crystal, symmetry, system, method, remark, result, measured
orthorhombic PdAuSn8, C222, (001)-plane biaxial strain: -2.25%, DFT (PBEsol), -, D(E) averaged from about 0.2 eV below to about 0.2 eV above E_F 0.361 states/eV per atom; average in-plane stress (tensile positive) -3.341 GPa, -
rhombohedral Mg2TiSiO6, R3, -, SevenNet-l3i5+D3(BJ) (machine-learned potential), without LO-TO splitting, ω_max(Γ) 725 cm^-1, -
hexagonal K5NaSe3, P-62m, -, PBE+D3, -, m_e* 0.25 m_e, -
rhombohedral cupric oxide, R-3m, lattice parameters set to NiO values, DFT (PBE), -, mean nearest-neighbor separation 2.096 Å; average of the 6 shortest interatomic distances from the Cu site 2.096 Å, -
orthorhombic Sr2TiSnO6, Pmm2, at p = 5 GPa, DFT (PBEsol), doubtful, m_e* 0.84 m_e, -
orthorhombic In2Ga2SeTe3, Fmm2, at p = 3 GPa, DFT-LDA, -, volume 25.2 Å³/atom, -
monoclinic Mg3Zn5O8, Pm, uniaxially strained by +2% along [001], HSE06@PBE, -, calculated band gap E_g 3.40 eV, -
tetragonal Cd5Se2Te3, I-4m2, at p = 1 GPa, DFT (PBE), -, m_e* 0.05 m_e, -
monoclinic Mo4Se5Te3, Cm, -, PBE+D3(BJ), -, average of the 6 shortest interatomic distances from the Mo site 2.600 Å, -
orthorhombic Hf2ZrGeO8, Amm2, -, DFT (PBE), doubtful, harmonic mean of the directional hole effective masses 1.906 m_e, -
trigonal Ta4WCN4, P3m1, -, PET-OMat-S (machine-learned potential), -, volume 10.9 Å³/atom, -
hexagonal W3MoS8, P-6m2, -, r2SCAN+rVV10, without LO-TO splitting, ω_max(Γ) 473 cm^-1, -
Li4NH, I41/a, +1% biaxial strain in the (100) plane, DFT (PBEsol), -, volume 9.5 Å³/atom, "unstrained Li4NH (I41/a): volume = 9.79 Å³/atom (293 K, diffraction)"
2H-copper scandium oxide, -, (0001)-plane biaxial strain: -2%, DFT (PBEsol), -, volume 12.2 Å³/atom, "unstrained CuScO2 (P63/mmc): volume = 12.77 Å³/atom (50 K, diffraction)"
In2NSb, R3m, -0.75% uniaxial strain along [11-20], r2SCAN meta-GGA, -, unit-cell edge length a 3.952 Å; lattice parameter c 21.46 Å; crystal density 6.305 g/cc; mean nearest-neighbor separation 2.349 Å; shortest Sb–neighbor distance in the first coordination shell 2.760 Å; maximum first-shell Sb–neighbour separation r_max 2.929 Å, -
tetragonal Sr2MnFeO6, P4/mmm, (001)-plane biaxial strain: +0.75%, DFT (PBEsol), -, magnetic moment per atom 0.66 μB per atom, -